DFT results

Formula  Symmetry  System  Method  Remark  Result  experimental value
the gas-phase reaction HfBr4 + HF → HfFBr3 + HBr  -  -  CCSD(T)//PBE0-D3(BJ)  -  reaction enthalpy at 298 K -23.1 kJ/mol  -
aqueous conversion of [CdCl2(OH)(H2O)2]⁻ (trigonal bipyramidal, singlet) to [CdCl2(OH)]⁻ (trigonal planar, singlet)  -  balanced by liquid water  ωB97M-V/SMD//B3LYP-D4 with no outer waters  not checked against measurements  standard Gibbs energy change at 25 °C 1.1 kJ/mol  -
SrNi2Ge  P63/mmc  r2SCAN structure  PBEsol + Boltzmann transport with a constant mean free path  not checked against measurements  transverse orbital magnetoresistance Δρ/ρ (averaged over three axes, with field times mean free path at 100 T nm) 1.4 %; transverse orbital magnetoresistance Δρ/ρ (averaged over three axes, with field times mean free path at 1000 T nm) 22 %; longitudinal orbital magnetoresistance Δρ/ρ (averaged over three axes, with field times mean free path at 100 T nm) 0.64 %; longitudinal orbital magnetoresistance Δρ/ρ (averaged over three axes, with field times mean free path at 1000 T nm) 5.7 %  -
alpha-silicon nitride  -  Cr interstitial  r²SCAN with HSE06 band edges  a lower state may be missing; a further charge may be stable  lowest stable charge -3 e  -
gas-phase ion-pair formation e⁻ + SiH2(vinyl) → SiH(vinyl)⁺ + H⁻ + e⁻  -  -  B2GP-PLYP-D3(BJ)//ωB97X-D3(BJ)  not checked against measurements  thermochemical threshold energy at 0 K 10.38 eV  -
Mo(NtBu)2(NMe2)2 adsorbed on amorphous Al2O3 with 7.2 OH per nm²  -  coverage 0.45 per nm², intact  HSE06-D3//r²SCAN+rVV10  not checked against measurements; one small patch, and a learned potential made the glass; the surface is metastable, as it has a lower form; at best metastable, as a reacted form is lower in r2SCAN+rVV10; a bond of the surface opens  adsorption energy (negative if bound) -1.78 eV  -
amorphous InGaZnO4 of low density (4.75 g/cm³)  -  Zn atom (neighbours O at 1.91, 1.92 and 2.08 Å; nearest metal Ga at 2.82 Å; 1.88 Å from the defect) at an O vacancy (charge +1; the missing O was bonded to 1 In, 1 Ga and 1 Zn; nearest metals In at 1.7 Å, Zn at 1.9 Å, Ga at 2.7 Å, Zn at 2.9 Å and Zn at 3.6 Å)  HSE06 on r²SCAN geometries  a learned potential made the glass; this form is never the stable one in HSE06  net s spin on the atom (in its PAW sphere) 0.051 electrons; net p spin on the atom (in its PAW sphere) 0.049 electrons; net d spin on the atom (in its PAW sphere) 0.007 electrons  -
surface step C$_2$H$_5$* + O* → C$_2$H$_4$* + OH* on the (0001) face of ruthenium  -  -  RPBE//rev-vdW-DF2  -  activation barrier from the separately adsorbed reactants 1.31 eV  -
gaseous ReO2Cl3  -  name: trichlorodioxorhenium  binary-encounter-Bethe (BEB) theory on Hartree-Fock orbitals with an ωB97M-V threshold  not checked against measurements; Hartree-Fock's electronic state may differ from DFT's  peak total electron-impact ionization cross section 14.4 Å²; electron energy at the peak of the ionization cross section 82 eV  -
SiBr$_2$I + Br⁺ + 2e⁻ channel in the electron ionization of gas-phase SiBr$_3$I  -  -  CCSD(T)//ωB97X-D3(BJ)  not checked against measurements  thermochemical threshold energy at 0 K 15.35 eV  -
gas-phase dissociation NMe3 → NMe2 + CH3  -  parent molecule: trimethylamine  CCSD(T)//ωB97X-D3(BJ)  not checked against measurements  bond dissociation energy at 0 K 3.30 eV  -
fluorite-type cobalt disilicide  Fm$\bar{3}$m, No. 225  complex of a missing Co atom and Mg replacing Co, in the lowest form on its migration path  PBEsol  not checked against measurements  relaxation volume 9.0 Å³  -
gas-phase reaction Al(N(CH3)2)(C2H5)2 → Al(C2H5)2 + N(CH3)2  -  -  optB88-vdW//PBE0-D3(BJ)  not checked against measurements  reaction enthalpy at 298 K 371.9 kJ/mol  -
amorphous SiO$_2$ with 4.1×10¹⁴ OH/cm²  -  reaction [CHO2]* + MoO2Cl2 → Cl* + [CHO2]MoO2Cl at a full inhibitor layer of HCOOH (bound by HCOOH + OH* → CHO2* + H2O; 4.1 per nm²), 1.45 nm² cell  ωB97M-V//r²SCAN+rVV10  not checked against measurements; an unconfirmed saddle; one patch of a glass that a learned potential made; the slab has a lower form  transition-state energy (relative to the separated reactants) 0.82 eV; activation barrier (from the adsorbed state) 1.83 eV  -
CoCl$_2$ + SiH$_4$ → CoH(SiH$_3$)Cl$_2$ (gas phase, oxidative addition)  -  -  CCSD(T)//ωB97X-D3(BJ)  the same calculation in ωB97M-V missed its lab check on transition metals' reaction enthalpies; a large T1 diagnostic; a species has a lower, rearranged form; a species is a high-lying sextet, not what would really form  reaction enthalpy at 298 K 304.4 kJ/mol  -
atomic Cl adsorbed on Rh(211)  -  -  optB88-vdW//rev-vdW-DF2  the same calculation in rev-vdW-DF2 missed its lab check on binding energies  harmonic free energy of adsorption at 10 Pa (200 °C) -2.84 eV; harmonic free energy of adsorption at 10 Pa (300 °C) -2.64 eV; harmonic free energy of adsorption at 10 Pa (400 °C) -2.44 eV  -
Pb2ZrTiO6  R3m  W on Pb's site, on the 3a site with 9 O neighbours at a mean 2.77 Å  HSE06  -  zero phonon line (hole capture at charge +3) 2.52 eV; relaxation energy (hole capture at charge +3) 1.30 eV; emission peak if radiative (hole capture at charge +3) 1.22 eV; emission width at 300 K (hole capture at charge +3) 0.72 eV  -
amorphous HfO$_2$ with 6.7×10¹⁴ OH/cm²  -  tricarbonyl(trimethylenemethane)ruthenium adsorbed on a full inhibitor layer of bis(dimethylamino)dimethylsilane (bound by SiMe2(NMe2)2 + H* → SiC4H12N* + C2H7N; 1.7 per nm²), less one molecule per cell,, 1.19 nm² cell  transition-state theory on r²SCAN+rVV10  not checked against measurements; one patch of a glass that a learned potential made; with estimated vibrations  Arrhenius activation energy of molecular desorption (250 °C) 0.90 eV; log10 of the prefactor of molecular desorption in s⁻¹ (250 °C) 17.1; log10 of the rate constant of molecular desorption in s⁻¹ (150 °C) 6.3; log10 of the rate constant of molecular desorption in s⁻¹ (250 °C) 8.4; log10 of the rate constant of molecular desorption in s⁻¹ (350 °C) 9.8  -
Mn solute at the fcc Cu Σ3 (111)[1$\bar{1}$0] STGB (coherent twin)  -  substituting for Cu, 6.02 solute atoms per nm²  r²SCAN  the solute's site lies off the boundary plane  shortest Mn-Cu distance 2.53 Å; Bader charge of the Mn solute 0.68 e; expansion normal to the boundary, relative to the clean one 0.09 Å; magnetic moment of the Mn solute 3.77 μB  -
gaseous TaCl2(NMe2)⁻  -  doublet, anion of: dichloro(dimethylamido)tantalum  PBE0-D3(BJ)//ωB97X-D3(BJ)  a ground state's spin is unsure  electronic energy of the quartet relative to the doublet -0.09 eV  -
Ir self-diffusion along the Σ5 (001) twist grain boundary in fcc Ir  -  -  r²SCAN  this method missed its lab check; may depend on the cell's width  migration barrier of the Ir self-interstitial (along [310]) 0.87 eV; migration barrier of the Ir self-interstitial (along [-130]) 0.87 eV  -
Mo–Hf pair (neutral atoms, isolated)  -  lowest electronic state found, spin-unrestricted  scalar-relativistic r²SCAN  spin-contaminated, so the true ground state's may differ  net number of unpaired spins (2.2 Å apart) 2  -
Zn adatom on a free-standing 1H-WS$_2$ monolayer with a V_S2 column vacancy (top and bottom S of the same column missing)  -  -  HSE06+rVV10 on r²SCAN+rVV10 geometries  the same calculation in r2SCAN+rVV10 missed its lab check  binding energy (at its deepest site, against the free atom, positive if bound) 0.28 eV; energy relative to the free atom (at the transition state for passing through) 2.99 eV; energy relative to an adatom on the pristine sheet (at its deepest site) -0.09 eV; energy relative to an adatom on the pristine sheet (at the transition state for passing through) 3.19 eV  -
c-indium sesquioxide  -  Mn replacing In, charge 0, spin 2, on the In site with 6 O at a mean 2.19 Å, about C2 symmetry, nucleus: In with 6 O at 2.10 to 2.23 Å, 3.87 Å from the atom with the most spin, mean of 2 alike  HSE06  the isotropic part lacks core polarization  isotropic ¹¹⁵In hyperfine coupling a 5.07 MHz; axial ¹¹⁵In hyperfine coupling b (A∥ = a + 2b) 0.39 MHz  -
t-phase Hf$_{0.5}$Zr$_{0.5}$O$_2$ (P42/nmc) with 9.38% Sr (cation-site basis) and 4.69% compensating O vacancies (O-site basis)  -  stress-free, one quasi-random Zr15Hf14Sr3O61 cell  PBEsol  not checked against measurements; the tetragonal cell is distorted, and is tetragonal only on average; the cell is held, and may deform if free; nearer to cubic than to tetragonal  mean optical permittivity 5.19  -
Si(111) surface with all other sites capped by H  -  band of the antisymmetric deformation of SiH3 bonded to Si (2 modes per cell) at the reacting site after the step SiH4(g) → SiH3* + H* (at two neighbouring top atoms (bare Si and bare Si)), 1.2 nm² cell  r²SCAN+rVV10  not checked against measurements; this method's intensities are noisy on Si and Ge, and weak ones by twofold or more; the product may have lower forms  infrared intensity (per cell, field normal to the surface) 0.1 km/mol  -
asymmetric 41.0° grain boundary (1 -11 7)/(3 -3 1) (Σ57) in fluorite NiSi2  -  -  r²SCAN + Landauer transport  this method missed its lab check on pure metals' clean boundaries  specific resistance 3.70 fΩ m²; mean electron reflection probability (incident from the (1 -11 7) grain) 66.6 %; mean electron reflection probability (incident from the (3 -3 1) grain) 67.4 %; Landauer conductance per area 0.1809 ×10¹⁵ S/m²  -
TiN  Fm-3m  Ti migration by the vacancy mechanism, self-diffusion  PBEsol on r²SCAN geometries  not checked against measurements; activation energies built on it missed their lab check  migration barrier (in all three dimensions) 4.00 eV  -
amorphous GaZnO_x (Ga/Zn = 5/1)  -  O atom (neighbours Ga at 1.85 Å (which has 4 O), Ga at 1.96 Å (4 O), Zn at 2.01 Å (4 O), Ga at 2.25 Å (5 O); 3.12 Å from the defect) at an O vacancy (charge +2; the missing O was bonded to 1 Ga and 2 Zn; nearest metals Ga at 2.3 Å, Zn at 2.9 Å, Ga at 2.9 Å, Zn at 2.9 Å and Ga at 3.3 Å)  LAK on r²SCAN geometries  such values missed their lab check; a learned potential made the glass  quadrupole coupling C_Q of ¹⁷O -3.23 MHz; field-gradient asymmetry η 0.30  -
gas-phase dissociative ionization e⁻ + WF5(NEt2) → WF4(NEt2)⁺ + F + 2 e⁻  -  -  B2GP-PLYP-D3(BJ)//ωB97X-D3(BJ)  not checked against measurements  thermochemical threshold energy at 0 K 11.98 eV  -
CH$_3$NH$_2$ on the Mo/Si-terminated (110) surface of tetragonal MoSi$_2$  -  -  rev-vdW-DF2  -  zero-point energy change on adsorption 0.09 eV; net Bader charge on the adsorbate 0.07 e; work function change on adsorption (one adsorbate per 1.25 nm²) -0.68 eV; highest harmonic wavenumber of the adsorbate 3405 cm-1  -
MoPt2  Immm  -  RPBE  the lattice has imaginary phonons at 295 K in one or more functionals  lattice constant a 2.794 Å; lattice constant b 3.9914 Å; lattice constant c 8.4025 Å  a = 2.748, b = 3.915, c = 8.238 Å (diffraction, on the paper's own axes)